DFT results

At the r²SCAN level, double perovskite ReSr2LiO6 (#225) (uniaxial strain ∥ [111]: +3%) shows an energy difference ΔE with respect to the unstrained lattice of 5.773 meV per atom and a tension-positive uniaxial stress of 5.000 GPa.

According to r2SCAN+SOC, GeSi5C6 (P3m1) (on the lattice of SnSi5C6) has a calculated bandgap of 2.12 eV.

According to PBE+D4, GaBP2 (R3m) (+2% biaxial strain in the (0001) plane) has an energy difference ΔE with respect to the unstrained lattice of 9.003 meV per atom and a direction-averaged in-plane stress σip (positive for tension) of 4.418 GPa.

At the LDA level, ordered Ca0.5Sr0.5SnO3 (#123) (remark: doubtful: it includes the strain energy of another functional's geometry) shows a ΔHf of -2.50 eV/atom.

According to HSE06@PBE, LuF3 (lutetium fluoride) (#164) (at 4 GPa) has a calculated minimum direct band gap of 10.25 eV.

According to LDA, ordered BaZr0.5Ti0.5O3 (#123) (at 10 GPa) (remark: doubtful) has a hole conductivity effective mass (directional harmonic mean) of 1.203 m₀.

According to rev-vdW-DF2, ordered SnSi1.5Ge0.5C2 (#156) ((0001) biaxial strain, ε = -0.75%) has an a-axis length of 3.144 Å, a c lattice constant of 16.82 Å, a mass per unit volume of 5.101 g/cc, a mean NN distance of 2.038 Å, a shortest Si–neighbor distance in the first coordination shell of 1.856 Å and a longest Si–neighbour distance in the first coordination sphere of 1.919 Å.

According to SCAN, GaMn5CrGe (#38) (remark: doubtful) has a N(E) within ~0.2 eV of EF of 0.762 states/eV per atom, a spin polarization near EF of -15.89 % and a highest spin moment of any atom of 2.681 μB.

According to PW91, NiZrHfP (#11) has a ΔHf of -0.99 eV/atom.

According to r²SCAN, Al5Cu4Ag (#12) (uniaxial strain ∥ [010]: +2.4%) has a longest Ag–neighbour distance in the first coordination sphere of 2.719 Å and a mean transverse strain ε_trans of -0.713 %.

At the PBE level, InAl5Sb6 (P31m) (-1.2% biaxial strain in the (10-10) plane) shows an average volume per atom of 30.7 Å3/atom.

When InSb (F-43m) is measured, the formation enthalpy is -30.5 kJ/mol. According to PBE, InSb (indium antimonide) (#123) has a ΔHf of 0.06 eV/atom.

According to PBEsol, AgCoGdB2 (#119) has a N(E) within ~0.2 eV of EF of 0.725 states/eV per atom, a spin polarization near EF of -5.71 % and a highest spin moment of any atom of 6.817 μB.

At the r²SCAN level, TaRuSr2O6 (#123) ((001)-plane biaxial strain: +1.6%, cell clamped out of plane) shows a magnetic moment of 0.11 μB per atom.

Measurements on InN (P63mc) find a volume of 15.39 Å³/atom (diffraction). According to r²SCAN, w-indium nitride has an average volume per atom of 15.6 Å3/atom.

At the PBE level, Ga2InScO6 (#146) ((0001)-plane biaxial strain: +1.5%, cell clamped out of plane) (remark: doubtful) shows a hole conductivity effective mass (directional harmonic mean) of 2.157 m₀.

According to r²SCAN, alpha-quartz silica (#154) ((0001) biaxial strain, ε = +0.5%) (remark: doubtful) has a hole conductivity effective mass (directional harmonic mean) of 3.246 m₀.

At the PBEsol level, Sn4Ni4Co3 (#156) shows a N(E) within ~0.4 eV of EF of 0.964 states/eV per atom, a spin polarization near EF of -2.28 % and a highest spin moment of any atom of 0.381 μB.

At the PBEsol level, Sn3HfO8 (P2) shows a lowest q = 0 optical phonon frequency ν_opt (minus sign if imaginary) of 119.9 1/cm, a ⟨ε∞⟩ of 4.629 and a n∞ (orientational average) of 2.151.

According to r²SCAN, PtZnGa2 (P-3m1) has a N(E) within ~0.2 eV of EF of 0.413 states/eV per atom and a mean carrier speed at the Fermi energy of 9.081 10⁵ m/s.

At the PBE level, Hg2PF (#160) (at 1.5 GPa) shows a N(E) within ~0.2 eV of EF of 0.210 states/eV per atom.

According to LDA, an ultrathin sheet of Bi (bismuth) (remark: doubtful: the k-points may have missed a band edge, or a crossing of bands) has an E_vac − E_VBM of 4.04 eV.

In experiments on Ni (Fm-3m), the ordered moment is 0.6 μB (for Ni, reduced to saturation at 0 K). According to PBEsol, gamma-nickel has a N(E) within ~0.2 eV of EF of 1.642 states/eV per atom, a mean carrier speed at the Fermi energy of 2.897 10⁵ m/s, a spin polarization near EF of -79.42 % and a highest spin moment of any atom of 0.671 μB.

Measurements on unstrained TiO2 (rutile, P42/mnm) find a highest zone-centre phonon of 826 cm⁻¹ (Raman-active B2g mode). At the Buckingham (force field) level, rutile titanium dioxide (#136) ((001) biaxial strain, ε = -2%) (remark: without LO-TO splitting) shows a highest optical phonon frequency at Γ of 931 1/cm.